Simulation summary

Calculations on neutral Zn(Mg) in magnesium zinc oxide (Mg2ZnO3) in Immm (+1.5% biaxial strain in the (001) plane (cubic {110}), 30-atom supercell) with PBE+D3(BJ) yield a computed maximum bandgap in the neighbourhood of the Fermi energy of 2.587 eV and a computed highest occupied to lowest unoccupied eigenvalue gap of 2.587 eV. Calculations on ZrSSe in P3m1 with r2SCAN+rVV10 yield a computed maximum bandgap in the neighbourhood of the Fermi energy of 0.560 eV and a computed highest occupied to lowest unoccupied eigenvalue gap of 0.560 eV. In the lab, ZrSSe (alloy, P-3m1) shows a band gap of 1.32 eV (optical absorption). With HSEsol, we obtain for yttrium scandium indium nitride (YSc2In2N5) in R-3m a computed maximum bandgap in the neighbourhood of the Fermi energy of 2.392 eV and a computed highest occupied to lowest unoccupied eigenvalue gap of 2.392 eV. With GGA-PBEsol, we obtain for Si(Al) in magnesium indium aluminum oxide (MgInAlO4) in R3m (1 out of 4) a computed maximum bandgap in the neighbourhood of the Fermi energy of 2.402 eV and a computed highest occupied to lowest unoccupied eigenvalue gap of 0.000 eV.